Simulation summary

We ran hybrid DFT (HSE06) on monoclinic Zn4SSeTe2 (#8) (+3% uniaxial strain along [010]) and found that its calculated lowest direct band-gap energy E_dir is 1.244 eV, its E_strained − E_unstrained is 4.852 meV/atom and its uniaxial tensile stress (negative in compression) is 2.025 GPa.
When RbZn4P2As (P4/mmm) is calculated with r2SCAN+SOC, the calculated lowest direct band-gap energy E_dir is 0.508 eV.
We ran GAM on AgInSe2O8 (C2/m) and found that its calculated lowest direct band-gap energy E_dir is 1.631 eV.
We ran evGW0@PBEsol on monoclinic C2Cl4S2 (#14) (at 3 GPa) and found that its calculated lowest direct band-gap energy E_dir is 4.989 eV.
When trigonal Zn8SeTe7 (#156) is calculated with DFT (PBEsol), the calculated lowest direct band-gap energy E_dir is 0.720 eV.
We ran hybrid DFT (HSE06) on orthorhombic Cd2ZnSTe2 (#44) and found that its calculated lowest direct band-gap energy E_dir is 1.439 eV.
When tetragonal ScHfTaO6 (#102) is calculated with evGW0@r2SCAN, the calculated lowest direct band-gap energy E_dir is 5.600 eV.
When tetragonal AgMg2AlTe4 (#121) (at 1.5 GPa) is calculated with HSEsol, the calculated lowest direct band-gap energy E_dir is 2.763 eV.
When triclinic Al2IClBr4 (#1) is calculated with HSE06+D3(BJ), the calculated lowest direct band-gap energy E_dir is 4.296 eV, the reciprocal of the direction-averaged inverse hole effective mass is 1.041 m_e, the polycrystalline shear modulus in the Voigt-Reuss-Hill approximation is 11.52 GPa, the Hill Young's modulus E_H is 29.14 GPa and the ν_VRH is 0.265.
When trigonal SnPtS4 (#164) is calculated with HSE06+D3(BJ), the calculated lowest direct band-gap energy E_dir is 2.285 eV.
When orthorhombic ScZnAlO4 (#74) (on the lattice of ScZnGaO4) is calculated with BEEF-vdW, the calculated lowest direct band-gap energy E_dir is 3.122 eV.
We ran DFT (PBEsol) on tetragonal LuTaO4 (#119) and found that its calculated lowest direct band-gap energy E_dir is 2.944 eV.
When tetragonal Zn5STe4 (#82) is calculated with DFT-LDA, the calculated lowest direct band-gap energy E_dir is 1.383 eV.
We ran HISS on rhombohedral Ga7N2P5 (#160) and found that its calculated lowest direct band-gap energy E_dir is 0.376 eV.
We ran DFT (r2SCAN) on rhombohedral Ge3Sn2S3Se2 (#160) (at 2 GPa) and found that its calculated lowest direct band-gap energy E_dir is 0.334 eV.
When monoclinic Pb2Sn3HgSe6 (#8) (on the lattice of Pb2Sn3HgS6) is calculated with hybrid DFT (HSE06), the calculated lowest direct band-gap energy E_dir is 0.431 eV.
When unstrained MgCu2SiS4 (Pmn21) is measured, the band gap is 3.2 eV (powder, UV/Vis/NIR diffuse reflectance). When wurtz-stannite MgCu2SiS4 (+1% biaxial strain in the (001) plane) is calculated with r2SCAN0, the calculated lowest direct band-gap energy E_dir is 4.020 eV.
When KTlPb2Cl6 (R3) (+3% biaxial strain in the (10-10) plane) is calculated with DD-RSH-CAM, the calculated lowest direct band-gap energy E_dir is 4.898 eV.
When cubic Ag4HF3 (#221) is calculated with DFT-LDA, the calculated lowest direct band-gap energy E_dir is 0.587 eV.
When Cd2GeTe4 (I-4) is calculated with hybrid DFT (HSE06), the calculated lowest direct band-gap energy E_dir is 1.317 eV.
When monoclinic LuTaSe4 (#13) (-3% uniaxial strain along [010], other dimensions held) is calculated with hybrid DFT (HSE06), the calculated lowest direct band-gap energy E_dir is 1.269 eV, the E_strained − E_unstrained is 7.110 meV/atom and the uniaxial tensile stress (negative in compression) is -3.254 GPa.
We ran PBE0 on In2Al4P3As3 (P3m1) (-1% biaxial strain in the (0001) plane) and found that its calculated lowest direct band-gap energy E_dir is 2.402 eV.
We ran hybrid DFT (HSE06) on triclinic NaCuHgHfSSe3 (#1) and found that its calculated lowest direct band-gap energy E_dir is 1.785 eV and its reciprocal of the direction-averaged inverse hole effective mass is 1.416 m_e.
When monoclinic ZnY4Se7 (#8) is calculated with hybrid DFT (HSE06), the calculated lowest direct band-gap energy E_dir is 1.895 eV.